First-principles data

We ran DFT (LDA) on the iron copper sulfide FeCuS in P4/nmm, #129 and found that its calculated band gap is 0.00 eV.
We ran DFT (LDA) on the mercury tin bismuth antimonide HgSnBiSb in I212121, #24 and found that its calculated band gap is 0.00 eV.
When Sb4O7 in P-1, #2 is calculated with DFT-HSE06, the calculated band gap is 3.85 eV.
We ran DD-r²SCANH on bixbyite In2O3 in Ia-3 (+3% biaxial strain in the (111) plane) and found that its calculated band gap is 3.21 eV. Measurements on unstrained In2O3 (Ia-3) find a band gap of 2.72 eV (single crystal, indirect, optical absorption).
When pyrochlore Sc2Si2O7 in Fd-3m (at 4 GPa) is calculated with DD-r²SCANH, the calculated band gap is 6.81 eV.
We ran DD-r²SCANH on LiLa2TaO6 in P21/c and found that its calculated band gap is 6.52 eV.
We ran DFT-PBEsol on the cadmium mercury zinc sulfide CdHgZn2S4 in R3m, #160 (-3% uniaxial strain along [11-20]) and found that its calculated band gap is 0.50 eV.
We ran DFT-PBEsol on PbGe in Cm (at 3 GPa) and found that its calculated band gap is 0.00 eV.
When the hafnium tantalum gallium nitride HfTa3Ga2N2 in P3m1, #156 is calculated with DFT-r2SCAN, the calculated band gap is 0.00 eV.
When LaHSe2 in P21/m, #11 is calculated with DFT-HSE06, the calculated band gap is 2.91 eV.
When the indium tantalum fluoride InTaF6 in Fm-3m, #225 is calculated with DFT-HSE06, the calculated band gap is 4.78 eV.
When the Rh-Pt-Al compound Rh2PtAl3 in P4/mmm, #123 is calculated with DFT-HSE06, the calculated band gap is 0.00 eV.
We ran DFT-PBEsol on CsRb2TaPo4 in I-42m and found that its calculated band gap is 1.05 eV.
We ran DFT (LDA) on the Zr-Pt-In compound ZrPtIn in P63/mmc, #194 and found that its calculated band gap is 0.00 eV.
When WSTe in P-3m1, #164 is calculated with LDA+SOC, the calculated band gap is 0.25 eV.
We ran DFT-HSE06 on the Pd-In compound PdIn in Pnma, #62 and found that its calculated band gap is 0.00 eV. Experiment gives PdIn (B2, Pm-3m) a band gap of 0 eV (a metal, no gap).
We ran DFT-HSE06 on Na3Mg2BiO6 in C2/m and found that its calculated band gap is 3.71 eV.
We ran SCAN on MoTi3C2N2 in P4mm, #99 and found that its calculated band gap is 0.00 eV.
When the barium zirconium tin oxide Ba2ZrSnO6 in Fm-3m, #225 is calculated with evGW0@r²SCAN, the calculated band gap is 6.52 eV. Measurements on BaZr0.5Sn0.5O3 (alloy, Pm-3m) find a band gap of 4.2 eV (UV-vis diffuse reflectance at room temperature).
When K2HSCl in P21/m, #11 is calculated with r²SCANh, the calculated band gap is 4.75 eV.
When the potassium scandium sulfide KScS2 in P-3m1, #164 is calculated with HISS, the calculated band gap is 3.41 eV.
We ran PBE0@PBE on the yttrium thallium telluride YTlTe2 in C2/m, #12 (remark: doubtful) and found that its calculated band gap is 1.56 eV.
We ran DFT-HSE06 on Ba2Ag5BiSe5S in Cm and found that its calculated band gap is 1.60 eV.
When tantalum(V) oxide in Pmmn, #59 (+1.6% biaxial strain in the (100) plane, other dimensions held) is calculated with TASK, the calculated band gap is 3.57 eV. Experiment gives unstrained Ta2O5 (phase not stated) a band gap of 4.0 eV (approximate).
When ordered Sn0.5Si0.5Se2 in I-4, #82 is calculated with DFT-HSE06, the calculated band gap is 2.58 eV.
When ordered MgS0.5Te0.5 in I-42d, #122 is calculated with DSH, the calculated band gap is 3.99 eV.
When the Zr-Pd-Au-Zn compound ZrPdAuZn in F-43m, #216 is calculated with DFT-HSE06, the calculated band gap is 0.00 eV.
We ran r²SCAN0 on the thallium tantalum fluoride TlTaF6 in Fm-3m, #225 and found that its calculated band gap is 7.24 eV.
When Zr3Se4Te2 in P-3m1, #164 (on the lattice of Sn3Se4Te2) is calculated with HISS, the calculated band gap is 0.52 eV.
We ran GLLB-SC on Al2PSb in R3m (at 3 GPa) and found that its calculated band gap is 1.00 eV.
When ordered Zn0.5Cd0.5N6 in P1, #1 is calculated with DFT-HSE06, the calculated band gap is 4.29 eV.
When SrCaZn2Te2O10 in C2 is calculated with DFT-HSE06, the calculated band gap is 3.78 eV.